DFT results

With rVV10, we obtain for 1T-TaSe$_{2}$ (P-3m1) a volume of 22.8 Å³ per atom. Measurements on TaSe2 (P63/mmc) find a volume of 21.67 Å³/atom (diffraction).
Calculations on TiSTe (R-3m) with r²SCAN+D3(BJ) yield a formation energy of -1.22 eV per atom.
With r²SCAN, we obtain for Mg3Be2CdTe6 (Cm) a density of 4.475 g/cm³, a mean distance to the nearest neighbour of 2.601 Å, a lattice constant a of 7.569 Å, a lattice constant b of 13.10 Å, a lattice constant c of 7.253 Å and a β of the conventional cell of 90.05 °.
With rVV10, we obtain for the mercury tin sulfide HgSnS$_{2}$ (P6$_{3}$mc) a formation energy of -0.29 eV per atom.
With r²SCAN+rVV10, we obtain for the Ir-Cu-Al compound IrCuAl$_{2}$ (P-6m2) a volume of 13.7 Å³ per atom.
Calculations on the zinc hafnium indium carbide ZnHf$_{4}$InC$_{2}$ (P-6m2) (at the lattice parameters of MgHf$_{4}$InC$_{2}$) with r²SCAN yield a density of states within about 0.2 eV of the Fermi level of 0.405 states/eV per atom.
With PET-MAD-S 1.6 (machine-learned potential), we obtain for TiPtAl (P63/mmc) a lowest optical phonon at the zone centre (negative if imaginary) of 80.48 cm⁻¹.
With HSE06, we obtain for the rubidium silver yttrium chloride RbAg$_{2}$YCl$_{6}$ (R-3) a volume of 32.5 Å³ per atom.